Simulation summary

Formula & Symmetry & System & Functional & Remark & Result & expt. \\
\hline
LiSr$_4$Mg & I422 & - & MACE-MPA-0 (machine-learned potential) & - & polycrystalline shear modulus in the Voigt-Reuss-Hill approximation 8.47 GPa; modulus of elasticity (Hill average) 21.46 GPa; elastic stiffness coefficient c$_{11}$ 24.64 GPa; elastic stiffness coefficient c$_{12}$ 11.90 GPa; elastic stiffness coefficient c$_{13}$ 10.97 GPa; elastic stiffness coefficient c$_{33}$ 21.62 GPa & - \\
Li$_2$InBi & Fm$\bar{3}$m & under 2 GPa pressure & LDA & - & polycrystalline shear modulus in the Voigt-Reuss-Hill approximation 20.62 GPa; modulus of elasticity (Hill average) 53.62 GPa; elastic stiffness coefficient c$_{11}$ 73.71 GPa; elastic stiffness coefficient c$_{12}$ 30.24 GPa; elastic stiffness coefficient c$_{44}$ 19.91 GPa; Voigt-Reuss-Hill Poisson ratio ν$_{VRH}$ 0.300 & - \\
Hg$_3$ZnS$_3$Se & Pm & - & Stillinger-Weber (force field) & - & polycrystalline shear modulus in the Voigt-Reuss-Hill approximation 25.46 GPa; modulus of elasticity (Hill average) 67.98 GPa; Voigt-Reuss-Hill Poisson ratio ν$_{VRH}$ 0.335; longitudinal acoustic velocity (polycrystalline average) 3.793 km/s; v$_t$ (polycrystal) 1.890 km/s; Debye temperature Θ$_D$ from the average sound velocity 217.3 K & - \\
Hg4S3Te & P3m1 & - & PET-MAD-S 1.6 (machine-learned potential) & - & polycrystalline shear modulus in the Voigt-Reuss-Hill approximation 13.51 GPa; modulus of elasticity (Hill average) 37.11 GPa; elastic stiffness coefficient c$_{11}$ 67.09 GPa; elastic stiffness coefficient c$_{12}$ 41.47 GPa; elastic stiffness coefficient c$_{13}$ 34.73 GPa; elastic stiffness coefficient c$_{33}$ 82.97 GPa & - \\
ZnGePAs & R3m & - & PET-OMat-S (machine-learned potential) & - & polycrystalline shear modulus in the Voigt-Reuss-Hill approximation 23.07 GPa; modulus of elasticity (Hill average) 61.26 GPa; elastic stiffness coefficient c$_{11}$ 91.15 GPa; elastic stiffness coefficient c$_{12}$ 57.59 GPa; elastic stiffness coefficient c$_{13}$ 31.42 GPa; elastic stiffness coefficient c$_{33}$ 111.1 GPa & - \\
SnSi$_5$Ge$_6$ & Pmm2 & - & SevenNet-0 (machine-learned potential) & - & polycrystalline shear modulus in the Voigt-Reuss-Hill approximation 25.43 GPa; modulus of elasticity (Hill average) 67.71 GPa; Voigt-Reuss-Hill Poisson ratio ν$_{VRH}$ 0.331; empirically estimated Vickers hardness 3.841 GPa; longitudinal acoustic velocity (polycrystalline average) 4.896 km/s; v$_t$ (polycrystal) 2.461 km/s & - \\
ordered InTe$_{0.5}$S$_{0.5}$ & R$\bar{3}$m & - & PET-OMat-S (machine-learned potential) & - & polycrystalline shear modulus in the Voigt-Reuss-Hill approximation 12.73 GPa; modulus of elasticity (Hill average) 35.01 GPa; elastic stiffness coefficient c$_{11}$ 68.74 GPa; elastic stiffness coefficient c$_{12}$ 42.48 GPa; elastic stiffness coefficient c$_{13}$ 36.99 GPa; elastic stiffness coefficient c$_{33}$ 54.29 GPa & - \\
CuRu$_3$ & R$\bar{3}$m & - & SevenNet-l3i5 (machine-learned potential) & - & polycrystalline shear modulus in the Voigt-Reuss-Hill approximation 79.10 GPa; modulus of elasticity (Hill average) 218.0 GPa; elastic stiffness coefficient c$_{11}$ 407.1 GPa; elastic stiffness coefficient c$_{12}$ 234.7 GPa; elastic stiffness coefficient c$_{13}$ 235.2 GPa; elastic stiffness coefficient c$_{33}$ 458.5 GPa & - \\
B2 CoSi & - & - & PET-OMat-S (machine-learned potential) & doubtful: the cell is unstable against strain in DFT & polycrystalline shear modulus in the Voigt-Reuss-Hill approximation 37.06 GPa; modulus of elasticity (Hill average) 104.7 GPa; elastic stiffness coefficient c$_{11}$ 214.2 GPa; elastic stiffness coefficient c$_{12}$ 193.8 GPa; elastic stiffness coefficient c$_{44}$ 81.07 GPa; Voigt-Reuss-Hill Poisson ratio ν$_{VRH}$ 0.413 & - \\
VCo$_2$Si$_6$ & P$\bar{3}$m1 & - & MACE-MPA-0 (machine-learned potential) & - & polycrystalline shear modulus in the Voigt-Reuss-Hill approximation 61.55 GPa; modulus of elasticity (Hill average) 160.1 GPa; elastic stiffness coefficient c$_{11}$ 229.7 GPa; elastic stiffness coefficient c$_{12}$ 111.1 GPa; elastic stiffness coefficient c$_{13}$ 91.42 GPa; elastic stiffness coefficient c$_{33}$ 174.2 GPa & - \\
CdHgSSe & P3m1 & - & Stillinger-Weber (force field) & - & polycrystalline shear modulus in the Voigt-Reuss-Hill approximation 27.85 GPa; modulus of elasticity (Hill average) 72.24 GPa; elastic stiffness coefficient c$_{11}$ 99.74 GPa; elastic stiffness coefficient c$_{12}$ 42.65 GPa; elastic stiffness coefficient c$_{13}$ 36.97 GPa; elastic stiffness coefficient c$_{33}$ 101.1 GPa & - \\
Cd$_2$HgSeTe$_2$ & I$\bar{4}$m2 & - & Stillinger-Weber (force field) & - & polycrystalline shear modulus in the Voigt-Reuss-Hill approximation 20.48 GPa; modulus of elasticity (Hill average) 53.46 GPa; elastic stiffness coefficient c$_{11}$ 74.76 GPa; elastic stiffness coefficient c$_{12}$ 26.81 GPa; elastic stiffness coefficient c$_{13}$ 35.31 GPa; elastic stiffness coefficient c$_{33}$ 67.68 GPa & - \\
Cu2ZnSnS4 & I-42m & - & r2SCAN & - & polycrystalline shear modulus in the Voigt-Reuss-Hill approximation 31.88 GPa; modulus of elasticity (Hill average) 84.10 GPa; elastic stiffness coefficient c$_{11}$ 102.8 GPa; elastic stiffness coefficient c$_{12}$ 66.34 GPa; elastic stiffness coefficient c$_{13}$ 63.86 GPa & - \\
α-GeTe & - & - & PBE & - & polycrystalline shear modulus in the Voigt-Reuss-Hill approximation 24.05 GPa; modulus of elasticity (Hill average) 58.00 GPa; elastic stiffness coefficient c$_{11}$ 87.27 GPa; elastic stiffness coefficient c$_{12}$ 17.59 GPa; elastic stiffness coefficient c$_{13}$ 18.24 GPa & shear modulus 23.4 GPa (ultrasonic pulse-echo time of flight), Young's modulus 50.9 GPa (resonant ultrasound spectroscopy at room temperature) \\
PtPdZn$_2$ & Pmmm & - & PET-OMAD-S (machine-learned potential) & - & polycrystalline shear modulus in the Voigt-Reuss-Hill approximation 64.63 GPa; modulus of elasticity (Hill average) 171.8 GPa; Voigt-Reuss-Hill Poisson ratio ν$_{VRH}$ 0.329; longitudinal acoustic velocity (polycrystalline average) 4.422 km/s; v$_t$ (polycrystal) 2.232 km/s; Debye temperature Θ$_D$ from the average sound velocity 310.4 K & - \\
C15 ZrMo$_2$ & Fd$\bar{3}$m & - & PET-OMat-S (machine-learned potential) & - & polycrystalline shear modulus in the Voigt-Reuss-Hill approximation 55.43 GPa; modulus of elasticity (Hill average) 151.0 GPa; elastic stiffness coefficient c$_{11}$ 249.5 GPa; elastic stiffness coefficient c$_{12}$ 149.5 GPa; elastic stiffness coefficient c$_{44}$ 59.39 GPa; Voigt-Reuss-Hill Poisson ratio ν$_{VRH}$ 0.362 & shear modulus 66.1 GPa (longitudinal and transverse sound velocities) \\
RbLaOSe & Pmm2 & - & PBE & - & polycrystalline shear modulus in the Voigt-Reuss-Hill approximation 11.61 GPa; modulus of elasticity (Hill average) 30.81 GPa; Voigt-Reuss-Hill Poisson ratio ν$_{VRH}$ 0.327; longitudinal acoustic velocity (polycrystalline average) 3.319 km/s; v$_t$ (polycrystal) 1.683 km/s & - \\
NbAs & I4$_1$md & - & r2SCAN & - & polycrystalline shear modulus in the Voigt-Reuss-Hill approximation 94.80 GPa; modulus of elasticity (Hill average) 240.2 GPa; elastic stiffness coefficient c$_{11}$ 288.8 GPa; elastic stiffness coefficient c$_{12}$ 142.5 GPa; elastic stiffness coefficient c$_{13}$ 114.9 GPa; elastic stiffness coefficient c$_{33}$ 235.6 GPa & - \\
Sc$_2$GaN$_3$ & P$\bar{3}$m1 & - & PET-MAD-S 1.6 (machine-learned potential) & - & polycrystalline shear modulus in the Voigt-Reuss-Hill approximation 122.3 GPa; modulus of elasticity (Hill average) 309.2 GPa; elastic stiffness coefficient c$_{11}$ 433.3 GPa; elastic stiffness coefficient c$_{12}$ 135.6 GPa; elastic stiffness coefficient c$_{13}$ 100.3 GPa; elastic stiffness coefficient c$_{33}$ 430.5 GPa & - \\
InBNP & P3m1 & fixed GaBNP cell & MACE-MPA-0 (machine-learned potential) & - & polycrystalline shear modulus in the Voigt-Reuss-Hill approximation 29.18 GPa; modulus of elasticity (Hill average) 82.20 GPa; elastic stiffness coefficient c$_{11}$ 187.1 GPa; elastic stiffness coefficient c$_{12}$ 95.68 GPa; elastic stiffness coefficient c$_{13}$ 129.1 GPa; elastic stiffness coefficient c$_{33}$ 338.8 GPa & - \\
Sc$_2$RuBiO$_6$ & R3 & - & SevenNet-0 (machine-learned potential) & - & polycrystalline shear modulus in the Voigt-Reuss-Hill approximation 37.76 GPa; modulus of elasticity (Hill average) 103.4 GPa; elastic stiffness coefficient c$_{11}$ 188.1 GPa; elastic stiffness coefficient c$_{12}$ 120.5 GPa; elastic stiffness coefficient c$_{13}$ 105.0 GPa; elastic stiffness coefficient c$_{33}$ 154.4 GPa & - \\
RhIrAl$_2$ & P4/mmm & - & PET-OMat-S (machine-learned potential) & - & polycrystalline shear modulus in the Voigt-Reuss-Hill approximation 96.80 GPa; modulus of elasticity (Hill average) 251.5 GPa; elastic stiffness coefficient c$_{11}$ 349.0 GPa; elastic stiffness coefficient c$_{12}$ 114.8 GPa; elastic stiffness coefficient c$_{13}$ 159.8 GPa; elastic stiffness coefficient c$_{33}$ 310.2 GPa & - \\
AlB3P4 & P-43m & - & PBE & - & polycrystalline shear modulus in the Voigt-Reuss-Hill approximation 102.3 GPa; modulus of elasticity (Hill average) 243.0 GPa; elastic stiffness coefficient c$_{11}$ 240.2 GPa; elastic stiffness coefficient c$_{12}$ 74.62 GPa; elastic stiffness coefficient c$_{44}$ 117.8 GPa & - \\
Li$_8$TiGeO$_8$ & Amm2 & - & rigid-ion Morse (force field) & - & polycrystalline shear modulus in the Voigt-Reuss-Hill approximation 40.42 GPa; modulus of elasticity (Hill average) 107.7 GPa; Voigt-Reuss-Hill Poisson ratio ν$_{VRH}$ 0.333; longitudinal acoustic velocity (polycrystalline average) 7.572 km/s; v$_t$ (polycrystal) 3.790 km/s; Debye temperature Θ$_D$ from the average sound velocity 588.2 K & - \\